DFT results

## Ti2RuNiBi2 (I-42d)
optB88-vdW results
theoretical energy band gap: 0.33 eV

## gamma-GaSe (No. 160)
r²SCAN+D3(BJ) results
theoretical direct band gap: 1.436 eV
measured: band gap = 2.01 eV (295 K, photoluminescence peak)

## monoclinic RhCuAl<sub>4</sub> (No. 12)
PET-OMat-S (machine-learned potential) results
remark: without LO-TO splitting
highest phonon wavenumber at q = 0 (without LO–TO splitting): 390 cm⁻¹

## orthorhombic RuSb (No. 62), +2.4% biaxial strain in the (010) plane, other dimensions held
GGA-PBEsol results
N(E) within ~0.2 eV of E<sub>F</sub>: 1.002 states/eV per atom
E<sub>strained</sub> − E<sub>unstrained</sub>: 21.77 meV per atom
average in-plane stress (σ<sub>xx</sub> + σ<sub>yy</sub>)/2 (tensile > 0): 7.780 GPa

## orthorhombic CuInSn (No. 42)
DFT-LDA results
remark: doubtful: it includes the strain energy of another functional's geometry
formation enthalpy: 0.03 eV atom⁻¹

## trigonal NbMo<sub>3</sub>SSe<sub>7</sub> (No. 156), +1.6% biaxial strain in the (0001) plane
HSE06 hybrid DFT results
N(E) within ~0.4 eV of E<sub>F</sub>: 0.180 states/eV per atom

## monoclinic Ga<sub>2</sub>ScAl<sub>3</sub>N<sub>4</sub>P<sub>2</sub> (No. 8)
HSE06 hybrid DFT results
theoretical energy band gap: 0.80 eV

## hexagonal TiMoCo<sub>6</sub> (No. 187), at 4 GPa
r2SCAN meta-GGA results
atomic volume: 11.0 Å3/atom

## orthorhombic AuGe<sub>4</sub> (No. 68), -1.2% biaxial strain in the (010) plane
GGA-PBEsol results
atomic volume: 18.5 Å3/atom

## trigonal CoNi<sub>2</sub>InSb (No. 156)
r2SCAN meta-GGA results
N(E) within ~0.2 eV of E<sub>F</sub>: 0.731 states/eV per atom
Voigt–Reuss–Hill shear modulus: 56.07 GPa
VRH-averaged elastic modulus E: 148.7 GPa
stiffness matrix element C11: 234.3 GPa
stiffness matrix element C12: 146.1 GPa
stiffness matrix element C13: 72.30 GPa

## NbHfB2 (Amm2), on the lattice of NbMoB2
vdW-DF-cx results
N(E) within ~0.2 eV of E<sub>F</sub>: 0.353 states/eV per atom
⟨v<sub>F</sub>⟩: 5.097 10⁵ m/s

## trigonal Fe<sub>6</sub>N (No. 162)
GGA-PBEsol results
formation enthalpy: -0.03 eV atom⁻¹